Computed values

At the r²SCAN+rVV10 level, Cu2GdSi2 [I4/mmm] shows a volume of 15.6 Å^3/atom. In experiments on it, the volume is 15.37 Å³/atom (diffraction).